Crystal, Space group, Theory, Calculated energy band gap [eV], lab value
TlFeOF2, P4/mmm, HSE06, 2.7, -
monoclinic BrMo3Se2, #11, rev-vdW-DF2, 0.0, -
Li2Be3Te4, P-4m2, r2SCAN+rVV10, 2.0, -
LiBeSi2P, P3m1, HSE06, 0.0, -
rhombohedral BiInSSe2, #160, HSE06, 1.6, -
monoclinic BaCaCl8, #12, r2SCAN+rVV10, 3.0, -
hexagonal AgI, #194, HSE06, 2.0, AgI (cubic): band gap 2.8 eV
tetragonal Cl4LiTl, #82, HSE06, 3.6, -
alpha-TeO2, P41212, HSE06, 4.2, optical gap 3.5 eV
monoclinic AuO8Se2Tl, #12, DD-r2SCANH with spin-orbit coupling, 3.0, -
monoclinic CsFO2Se, #8, HSE06, 4.2, -
ZnAl2Se4, I-4, HSE06, 3.3, "band gap 3.52 eV (13 K, optical energy gap)"
monoclinic AuBrCl2Rb, #12, HSE06, 1.1, -
cubic Ac4Pt3, #220, r²SCAN, 0.0, -
NaTaTeS, R3m, HSE06, 0.8, -
tetragonal Ca2Cs3I7, #139, HSE06, 4.7, -
rhombohedral CsLuO2, #166, HSE06, 3.8, -
trigonal ISSb, #156, G0W0 with spin-orbit coupling, 1.6, "ISSb (phase not stated): optical gap 1.95 eV (single crystal, light polarized perpendicular to spontaneous polarization, optical absorption)"
monoclinic FO3SnTa, #9, r2SCAN+rVV10, 2.5, -
chalcopyrite InLiTe2, -, HSE06, 2.3, band gap 1.46 eV (chalcopyrite)
cubic CuHPd, #198, r²SCAN, 0.0, -
trigonal B2Re3, #164, r2SCAN+rVV10, 0.0, -
monoclinic KO4TlW, #15, HSE06, 4.9, -
Sc3Ni2PtBi3, I-4m2, HSE06, 0.3, -